Calculated properties

formula & symmetry & case & functional & result & experiment \\
\hline
ordered SnS$_{0.2}$Se$_{0.2}$Te$_{0.6}$ & No. 107 & +1% biaxial strain parallel to (110) & PBE & a-axis lattice constant 4.450 angstrom; unit-cell edge length c 31.68 angstrom; density 5.755 g cm⁻³; mean nearest-neighbour (NN) spacing 2.929 angstrom; minimum first-shell distance around Se 2.802 angstrom; largest Se–ligand distance in the first coordination shell 3.401 angstrom & - \\
LaCuOS & P4/nmm & - & PBE & a-axis lattice constant 3.996 angstrom; unit-cell edge length c 8.556 angstrom; density 6.091 g cm⁻³; mean nearest-neighbour (NN) spacing 2.394 angstrom; minimum first-shell distance around Cu 2.422 angstrom; largest Cu–ligand distance in the first coordination shell 2.422 angstrom & a = 3.999, c = 8.522 Å (polycrystal, X-ray diffraction), density 6.14 g/cm³ (measured density) \\
Ru$_5$Pt$_3$ & No. 187 & -2% biaxial strain parallel to (0001) & r2SCAN & a-axis lattice constant 2.671 angstrom; unit-cell edge length c 18.02 angstrom; density 16.27 g cm⁻³; mean nearest-neighbour (NN) spacing 2.633 angstrom; minimum first-shell distance around Ru 2.598 angstrom; largest Ru–ligand distance in the first coordination shell 2.764 angstrom & - \\
BaSnGe3O9 & P-6c2 & - & PBEsol & a-axis lattice constant 6.925 angstrom; unit-cell edge length c 10.33 angstrom; density 4.784 g cm⁻³; mean nearest-neighbour (NN) spacing 1.843 angstrom; minimum first-shell distance around Ba 2.779 angstrom; largest Ba–ligand distance in the first coordination shell 2.779 angstrom & a = 6.894, c = 10.233 Å (diffraction) \\
ordered Hf$_{0.5}$Ti$_{0.5}$B & No. 26 & uniaxial strain ε = -2% along [100] & PBEsol & a-axis lattice constant 3.057 angstrom; unit-cell parameter b 4.747 angstrom; unit-cell edge length c 6.298 angstrom; density 9.008 g cm⁻³; mean nearest-neighbour (NN) spacing 2.098 angstrom; minimum first-shell distance around B 1.805 angstrom & - \\
Ti6AlSiC4 & P-6m2 & - & PBE & a-axis lattice constant 3.078 angstrom; unit-cell edge length c 18.18 angstrom; density 4.347 g cm⁻³; mean nearest-neighbour (NN) spacing 2.221 angstrom; minimum first-shell distance around Al 2.896 angstrom; largest Al–ligand distance in the first coordination shell 3.078 angstrom & Ti3Si0.5Al0.5C2 (alloy, P63/mmc): density 4.35 g/cm³ (polycrystal, 298 K) \\
MnFe$_2$Ni$_3$ & No. 10 & -1.5% biaxial strain parallel to (001) & PBEsol & a-axis lattice constant 4.253 angstrom; unit-cell parameter b 2.425 angstrom; unit-cell edge length c 6.112 angstrom; density 9.028 g cm⁻³; mean nearest-neighbour (NN) spacing 2.425 angstrom; minimum first-shell distance around Mn 2.425 angstrom & - \\
Sn4S5Se3 & R3m & -1.6% biaxial strain in the (0001) plane & LDA & a-axis lattice constant 7.240 angstrom; unit-cell edge length c 18.32 angstrom; density 5.223 g cm⁻³; mean nearest-neighbour (NN) spacing 2.582 angstrom; minimum first-shell distance around S 2.542 angstrom; largest S–ligand distance in the first coordination shell 2.561 angstrom & - \\
ordered W$_{0.5}$Mo$_{0.5}$O$_3$ & - & 2D sheet, +1.5% uniaxial strain along the shortest lattice vector & PBE & a-axis lattice constant 3.771 angstrom; unit-cell parameter b 3.835 angstrom; mean nearest-neighbour (NN) spacing 1.790 angstrom; separation of the outermost nuclei along the surface normal 6.393 angstrom; minimum first-shell distance around O 1.678 angstrom; largest O–ligand distance in the first coordination shell 2.020 angstrom & - \\
CrGaO$_3$ & No. 155 & +0.75% biaxial strain parallel to (0001) & PBEsol & a-axis lattice constant 5.034 angstrom; unit-cell edge length c 13.24 angstrom; density 5.821 g cm⁻³; mean nearest-neighbour (NN) spacing 1.953 angstrom; minimum first-shell distance around O 1.943 angstrom; largest O–ligand distance in the first coordination shell 2.068 angstrom & - \\
Mg$_4$Pt$_4$NiSn$_6$ & No. 160 & - & PBE & a-axis lattice constant 4.473 angstrom; unit-cell edge length c 55.07 angstrom & - \\
GdZnAs & No. 11 & - & PBE+U & a-axis lattice constant 6.931 angstrom; unit-cell parameter b 4.032 angstrom; unit-cell edge length c 9.032 angstrom; angle between the a and c axes of the conventional cell 90.10 deg & - \\
Sc$_5$AlN$_6$ & No. 12 & +3% biaxial strain parallel to (001) & PBE & a-axis lattice constant 14.15 angstrom; unit-cell parameter b 3.243 angstrom; unit-cell edge length c 6.223 angstrom; density 4.019 g cm⁻³; mean nearest-neighbour (NN) spacing 2.230 angstrom; minimum first-shell distance around Al 2.193 angstrom & - \\
WReO$_6$ & No. 123 & +1.5% biaxial strain parallel to (110) & PBE & a-axis lattice constant 3.821 angstrom; unit-cell edge length c 7.745 angstrom; density 6.848 g cm⁻³; mean nearest-neighbour (NN) spacing 1.911 angstrom; minimum first-shell distance around W 1.910 angstrom; largest W–ligand distance in the first coordination shell 1.959 angstrom & - \\
YSc$_4$GaN$_6$ & No. 99 & uniaxial strain ε = +1% along [001] & PBEsol & a-axis lattice constant 3.181 angstrom; unit-cell edge length c 13.81 angstrom; density 5.018 g cm⁻³; mean nearest-neighbour (NN) spacing 2.158 angstrom; minimum first-shell distance around N 2.024 angstrom; largest N–ligand distance in the first coordination shell 2.548 angstrom & - \\
ordered Sn$_{0.4375}$Ge$_{0.125}$Si$_{0.4375}$ & No. 156 & external pressure of 4 GPa & r2SCAN & a-axis lattice constant 4.107 angstrom; unit-cell edge length c 27.38 angstrom; density 4.869 g cm⁻³; mean nearest-neighbour (NN) spacing 2.486 angstrom; minimum first-shell distance around Si 2.311 angstrom; largest Si–ligand distance in the first coordination shell 2.580 angstrom & - \\